crystal, space group, case, method, remark, result, experiment
ScVAlAs, Pmn21, -, PET-OMAD-S (machine-learned potential), -, E_form -0.46 eV per atom, -
ScSbSeTe2, -, "nanosheet, bilayer, one layer rotated by 180°, Te directly above Sc", LDA, -, calculated bandgap 0.00 eV, -
Pb2Si2CGe3, Pmm2, -, LDA, doubtful: it includes the strain energy of another functional's geometry, E_form 0.38 eV per atom, -
FeCo2Ni, P4/mmm, -, MACE-MPA-0 (machine-learned potential), -, atomic volume 11.3 Å3/atom, -
SnPbGeSi, P-4m2, superlattice with 2/2 periodicity, SCAN, "doubtful: the k-mesh, or the interpolation on it, may be too coarse", density of states within about 0.4 eV of the Fermi energy 0.081 states/eV per atom, -
1T-TiS2, -, -, PBE+D3(BJ), -, atomic volume 17.9 Å3/atom, volume 18.96 Å³/atom (diffraction)
CrSe2, -, "nanosheet, two monolayers stacked with a 180° twist, selenium above selenium", LDA, -, electron work function 5.76 eV, -
In4Al2PNSb4, P-4m2, superlattice with 1/1 periodicity, PET-MAD-S 1.6 (machine-learned potential), -, bulk elastic modulus 58 GPa, -